DFT results

CoPtNi, (001) film, about 13 Å thick ({0001} on the underlying hexagonal axes), with Au for the outermost Pt by DFT-PBE => nearest-neighbor distance averaged over all atoms 2.527 angstrom, height difference Δz between the highest and lowest atoms 10.93 angstrom, substituent–host nearest-neighbor distance in the film 2.616 angstrom
KRb2Bi (F-43m, #216) by PET-MAD-S 1.6 (machine-learned potential) => bulk modulus B 12 GPa
pyrite-type PtP2(001) surface, thickness t = 5.7 Å by DFT-PBEsol => surface formation energy 1.41 J/m^2
Pt3S2Se4 (C2/m) by PBE+D3(BJ) => cell length a 11.54 angstrom, lattice parameter b 3.700 angstrom, cell length c 8.033 angstrom
beta-quartz SiO2 by rigid-ion Morse (force field) => volume 13.8 Å³ per atom [observed: volume 13.23 Å³/atom (diffraction)]
BiInAsSb (R3m, #160), neutral bismuth on the arsenic site (Bi_As), 28-atom supercell, elemental reference states by DFT-r2SCAN => energy of formation -0.13 eV
SnSSe (Cm, #8), 2D sheet, layer count 1 by GLLB-SC => calculated Eg^dir 1.800 eV
PtNiAl3(11-20) surface (P3m1, #156), thickness t = 6.2 Å by DFT-PBEsol => workfunction 4.50 eV
As2Te3 (C2/m, #12), 2D sheet, 2-layer slab by DFT (LDA) => electron affinity (EA) 4.36 eV
hexagonal La2O3 (P-3m1), neutral Cu interstitial, 30-atom cell, La-rich by DFT-PBE (remark: doubtful: it includes the strain energy of another functional's geometry) => energy of formation 4.64 eV
TiPtSe2Te2 (Pm, #6), 2D sheet, layer count 1 by rev-vdW-DF2 => ΔHf -0.51 eV atom⁻¹
AlFe2Si (Fm-3m), (110) surface, 3.9 Å film by DFT-PBE (remark: doubtful) => average DOS within approximately ±0.2 eV of the Fermi level 2.174 states/eV per atom
MoAl5 (P6322, #182), neutral vacancy on the molybdenum sublattice (V_Mo), 48-atom host supercell, Al-rich regime by revTPSS (remark: doubtful: it includes the strain energy of another functional's geometry) => energy of formation 1.82 eV
Ti4Co7Ge6 (Im-3m, #229) by PW91 (remark: doubtful: the average over energy may be far from the value at the Fermi level itself, and can even change the other way) => average DOS within approximately ±0.4 eV of the Fermi level 0.587 states/eV per atom
Be3Mn(111) surface (Pm-3m, #221), thickness t = 9.3 Å by DFT-PBEsol => net spin moment 0.06 Bohr magnetons per atom
In6PNAs2Sb2 (Cm, #8) by DFT-r2SCAN => ΔHf -0.17 eV atom⁻¹
KAgIn2Se2(11-20) surface (P-3m1, #164), thickness t = 4.1 Å by DFT-PBE => nearest-neighbor distance averaged over all atoms 2.759 angstrom, film thickness (nucleus to nucleus) 2.579 angstrom, shortest interatomic distance 2.643 angstrom
Cd6Te5Se (Cm) by DFT-PBE (remark: doubtful: it includes the strain energy of another functional's geometry) => ΔHf -0.47 eV atom⁻¹
Zn4Se3S (Pm-3m, #221) by DFT-r2SCAN => ΔHf -0.55 eV atom⁻¹
cubic Li3Bi (Fm-3m), Cd substituting for Li (next to 4 Bi and 4 Li), 1 in 24 by SevenNet-0 (machine-learned potential) => substitutional energy 1.00 eV
TaC(110) surface (F-43m, #216), thickness t = 10.2 Å by rev-vdW-DF2 => average DOS within approximately ±0.2 eV of the Fermi level 0.421 states/eV per atom
Ti3WC2 (Ima2, #46), neutral titanium on the tungsten site (Ti_W), 24-atom supercell, elemental reference states by r2SCAN+SOC (remark: doubtful: it includes the strain energy of another functional's geometry) => energy of formation -1.05 eV
NbW2 (I4/mmm, #139), neutral oxygen interstitial (O_i), 27 atoms per supercell by DFT-PBE => maximum host-atom displacement 0.308 angstrom
NaCrSe2(11-20) surface (R-3m, #166), thickness t = 7.3 Å by DFT-r2SCAN => surface formation energy 0.75 J/m^2
BiSbSe2Te (R3m), P substituting for Te, 1 in 7 by DFT (LDA) (remark: doubtful: it includes the strain energy of another functional's geometry) => substitutional energy 1.26 eV
TaMoCN (P-6m2, #187) by DFT-r2SCAN => volume 12.3 Å³ per atom
B2 FeCo(110) surface (Pm-3m, #221), thickness t = 12.1 Å by DFT-PBE => surface formation energy 2.28 J/m^2
Ge5C (P3m1), (11-20) surface, 3.8 Å film by DFT-r2SCAN => nearest-neighbor distance averaged over all atoms 2.149 angstrom, film thickness (nucleus to nucleus) 2.924 angstrom, shortest interatomic distance 1.879 angstrom
Li3Mg (Fm-3m, #225) by DFT-PBEsol => average DOS within approximately ±0.4 eV of the Fermi level 0.496 states/eV per atom, polycrystalline shear modulus in the Voigt-Reuss-Hill approximation 6.75 GPa, Young's modulus E in the Hill approximation 18.12 GPa, enthalpy of mixing ΔH_mix with respect to pure Im-3m lithium and Im-3m magnesium -31.73 meV/atom, Hill-averaged Poisson ratio 0.343
CoNiTi2O6 (R3) by PBEsol+U (remark: not the ground state) => maximum local spin moment 2.692 Bohr magnetons
wurtzite-derived ZnSiN2, substitutional boron impurity at the silicon site (B_Si), sublattice concentration 1/8 by DFT-PBE => cell length a 5.245 angstrom, lattice parameter b 6.277 angstrom, cell length c 5.021 angstrom, mean dopant-site bond length (CN = 4) 1.612 angstrom, volume change per atom -2.223 %
MgSiO3 (C2/m) by MACE-MPA-0 (machine-learned potential) (remark: without LO-TO splitting) => highest Γ-point phonon frequency 995 cm⁻¹ [observed: MgSiO3 (R-3): highest zone-centre phonon 802 cm⁻¹ (powder, 293 K, Raman spectroscopy)]